DFT results

Within r2SCAN, KCrP2S7 [C2] is found to have a net magnetic moment μ of 0.00 μB per atom.

Ba₂La₂Cu₂Ti₂O₁₁ [P4/mmm] was studied in r²SCAN shifted to the HSE06 gap, where its static index of refraction (electronic only) equals 2.25, its electronic part of the relative permittivity (εel) equals 5.07, its n at 589 nm equals 2.37, its double refraction at long wavelengths equals 0.202, its 589 nm birefringence equals 0.307 and its reciprocal dispersive power equals 11.

Na3NiO3 [P-1] was studied in r²SCAN+U, where its calculated smallest direct band-gap energy Eg,dir equals 1.78 eV.

NbPd₂Te₃ [P2₁/m] was studied in r²SCAN+rVV10, where its reflectivity at 450 nm equals 46 %, its reflectivity at 550 nm equals 46 %, its reflectivity at 633 nm equals 43 % and its reflectivity at 650 nm equals 42 %.

NbFeRuZn [I4̄m2] was studied in r2SCAN, where its average volume per atom equals 14.2 Å^3/atom.

Within r2SCAN, Tl₂Cu₂TiS₄ [P4₂/mcm] is found to have an occupied Ti 3d band center relative to the valence band maximum of -2.74 eV, a S 3p electron count per atom (filled states) of 4.7 and an occupied S 3p band center relative to the valence band maximum of -3.10 eV.

BaAg₂ [I4₁/amd] was studied in r2SCAN, where its ΔHf equals -0.27 eV atom⁻¹.

In12Ga7Sn [R-3] was studied in r2SCAN, where its resistivity–mean free path product along the worst axis equals 12.9 ×10⁻¹⁶ Ω m².

FrLiI₂ [P4/nmm] was studied in r²SCAN+rVV10, where its I 5p electron count per atom (filled states) equals 5.7 and its occupied I 5p band center relative to the valence band maximum equals -1.18 eV.

Within r²SCAN+rVV10, C12H12AgN3O5 [P-1] is found to have an effective mass of holes at 7° to the b-axis of 39 m₀.

hcp titanium was studied in r2SCAN, where its ωp equals 3.97 eV, its RMS Fermi velocity equals 3.62 ×10⁵ m/s, its ρλ equals 11.8 ×10⁻¹⁶ Ω m², its smallest principal plasma frequency equals 3.86 eV, its ωp,max equals 4.17 eV and its product of resistivity and electron mean free path along the most favourable axis equals 10.2 ×10⁻¹⁶ Ω m². Experimentally, it has a plasma energy of 2.52 eV (Drude fit by eye to infrared optical constants).

Ra2HgSn [Fm-3m] was studied in r2SCAN, where its calculated electronic band gap equals 0.26 eV.

LaNiGa2Al4 [P4/mmm] was studied in r2SCAN, where its average volume per atom equals 18.0 Å^3/atom.

The 99Ru Mössbauer effect in La₂RuIr₃Si₄ [P4̄m2] was studied in r2SCAN, where its chemical isomer shift of Ru relative to ruthenium metal equals -0.32 mm/s, its signed quadrupole coupling constant (QCC) of Ru equals 0.57 mm/s, its zz component of the Ru electric-field-gradient tensor in its principal axis system equals 7.33 ×10²¹ V/m² and its EFG asymmetry (Ru) equals 0.00.

Within r²SCAN+rVV10, ditellurium bromide [Pnma] is found to have a ∂Eg/∂p of -168 meV/GPa, a calculated hydrostatic deformation potential of the gap (dE_g/dlnV) of 3.34 eV, a calculated logarithmic volume derivative of the minimum direct bandgap of 3.29 eV and a bulk modulus of 19.9 GPa.

Y₃RhIr₂Zn₃ [P6̄2m] was studied in r2SCAN, where its calculated electronic band gap equals 0.00 eV.